{"compound": "BaCa3Zn2", "space_group": "C2/m", "method": "r2SCAN", "average volume per atom [Å³/atom]": 35.9}
{"compound": "C7H6ClN5Zn", "space_group": "No. 9", "method": "r2SCAN+rVV10", "average volume per atom [Å³/atom]": 11.5, "measured": "volume = 11.95 Å³/atom (296 K, diffraction)"}